Computed values

MVS predicts that cubic Zr5SnN8 in F-43m (remark: doubtful) has a directionally averaged hole effective mass (harmonic mean) of 0.693 m₀.
rVV10 predicts that monoclinic Sb2AsS2 in C2/m has a cell volume per atom of 25.7 Å³/atom. Experiment gives Sb2AsS2 (C2/m) a volume of 24.04 Å³/atom (diffraction).
OFR2 predicts that tetragonal Ir5CoAl4 in P4/mmm (at 20 GPa) has a net spin moment of 0.27 μ_B/atom.
DFT-PBEsol predicts that orthorhombic AgAlSTe in I2_12_12_1 has a conduction-band effective mass of 0.17 m₀.
DFT-PBEsol gives rhombohedral Hf3MoN3 in R3m a DOS near EF (about ±0.2 eV) of 0.742 states/eV per atom.
r2SCAN+D4 gives C2H6N10O2 in P-1 (remark: doubtful) a directionally averaged hole effective mass (harmonic mean) of 4.386 m₀.
DFT-PBEsol predicts that cubic Cr3Ni in Pm-3n has a DOS near EF (about ±0.2 eV) of 1.443 states/eV per atom, a modulus of rigidity (Hill average) of 118.7 GPa, a VRH-averaged elastic modulus E of 310.7 GPa, an elastic stiffness constant C11 of 507.5 GPa, an elastic stiffness constant C12 of 152.6 GPa and an elastic stiffness constant C44 of 90.20 GPa.
DFT-r2SCAN predicts that monoclinic ZrO2 in P2_1/c has a ΔHf of -3.80 eV atom⁻¹. Experimentally, it has a formation enthalpy of -263.1 kcal/mol (monoclinic, 298 K).